{"formula": "Y4P3Bi", "sg": "Pm-3m", "xc": "SOGGA11", "bulk modulus B [GPa]": 72}
{"formula": "Au2ClF3", "sg": "P-1", "xc": "PBEsol+D3", "remark": "doubtful", "electron band mass [m0]": 0.99}
{"formula": "SrSbO3", "sg": "C2/m", "xc": "DFT-r2SCAN", "average volume per atom [Å^3/atom]": 14.3}
{"formula": "ScHf2NbO8", "sg": "I-4m2", "xc": "DFT-r2SCAN", "theoretical bandgap energy [eV]": 3.05}
{"formula": "InSeBr", "sg": "P3m1", "xc": "HSE06+D3", "theoretical min. direct gap [eV]": 2.639}
{"formula": "reidite (zirconium orthosilicate)", "sg": "I4_1/a", "case": "at 8 GPa", "xc": "rigid-ion Morse (force field)", "average volume per atom [Å^3/atom]": 9.7, "experimental value": "ZrSiO4 (I41/a) at ambient pressure: volume = 9.81 Å³/atom (diffraction)"}
{"formula": "BaLaFeRuO6", "sg": "P-42c", "xc": "DFT-HSE06", "remark": "doubtful", "largest on-site spin moment [Bohr magnetons]": 4.192}
{"formula": "Sc3CoGa3Ge2", "sg": "P-62m", "xc": "MACE-MPA-0 (machine-learned potential)", "Hill-averaged shear modulus GH [GPa]": 53.32, "Hill-averaged Young's modulus [GPa]": 135.7, "elastic modulus C11 [GPa]": 149.9, "elastic modulus C12 [GPa]": 68.35, "elastic modulus C13 [GPa]": 72.02, "elastic modulus C33 [GPa]": 169.8}
{"formula": "W4Ir2PtAg", "sg": "Pmm2", "xc": "DFT (LDA)", "N(E) within ~0.2 eV of EF [states/eV per atom]": 0.540}
{"formula": "PbCd2ZnSe4", "sg": "Pm", "case": "Pm order with 46% unlike pairs", "xc": "DFT-PBEsol", "average volume per atom [Å^3/atom]": 28.7}
{"formula": "TaMnSe5", "sg": "P2_1/m", "case": "spins alternating (010) planes", "xc": "vdW-DF-cx", "N(E) within ~0.4 eV of EF [states/eV per atom]": 0.331, "largest on-site spin moment [Bohr magnetons]": 3.368}
{"formula": "TiMnO3-II", "case": "at 10 GPa", "xc": "DFT-PBEsol", "average volume per atom [Å^3/atom]": 10.0, "experimental value": "TiMnO3 (R-3) at ambient pressure: volume = 10.89 Å³/atom (diffraction)"}
{"formula": "C7H5Cl2NO2", "sg": "P-1", "xc": "HSE06+D3(BJ)", "ΔEf [eV/atom]": -0.21}
{"formula": "NaF2H", "sg": "R-3m", "xc": "DFT-PBEsol", "remark": "doubtful", "hole eff. mass (directional harmonic avg.) [m0]": 4.591}
{"formula": "ordered AlCl0.5Br2.5", "sg": "Pm", "xc": "r2SCAN+D3(BJ)", "remark": "doubtful", "hole eff. mass (directional harmonic avg.) [m0]": 1.957}
{"formula": "wolframite-type magnesium tungsten oxide", "sg": "P2/c", "case": "+1% biaxial strain in the (001) plane", "xc": "SevenNet-0 (machine-learned potential)", "strain energy per atom [meV/atom]": 1.432, "average of the two in-plane principal stresses (tension taken as positive) [GPa]": 1.975}
{"formula": "WCo4Al", "sg": "F-43m", "xc": "DFT-HSE06", "remark": "doubtful; without LO-TO splitting", "top zone-centre optical mode [cm⁻¹]": 393}
{"formula": "Pt8Sn", "sg": "I4/mmm", "xc": "SevenNet-l3i5 (machine-learned potential)", "ΔEf [eV/atom]": -0.15}
{"formula": "molybdenum disulphide (MoS2)", "sg": "R-3m", "xc": "rVV10", "average volume per atom [Å^3/atom]": 19.8, "experimental value": "MoS2 (R3m): volume = 17.68 Å³/atom (diffraction)"}
{"formula": "Cd7BeS7Se", "sg": "R3m", "xc": "DFT-r2SCAN", "ρ_calc [g/cm3]": 4.668, "avg. NN distance rNN [Å]": 2.467, "unit-cell parameter a [Å]": 4.092, "cell parameter along the c axis [Å]": 80.88, "⟨dNN⟩ (Be site, 4-fold coordination) [Å]": 2.352}
{"formula": "TiNiGe", "sg": "P-6m2", "xc": "DFT-PBEsol", "average volume per atom [Å^3/atom]": 13.5}
{"formula": "Zn5HgTe6", "sg": "P1", "xc": "GLLB-SC", "remark": "doubtful: the gap is so narrow that the bands may be inverted", "electron band mass [m0]": 0.04}
{"formula": "Pb2HgS2Te", "sg": "I-4m2", "xc": "PET-OMat-S (machine-learned potential)", "ΔEf [eV/atom]": -0.22}
{"formula": "Ce2AgAuSn2", "sg": "P3m1", "xc": "DFT-PBEsol", "theoretical bandgap energy [eV]": 0.00}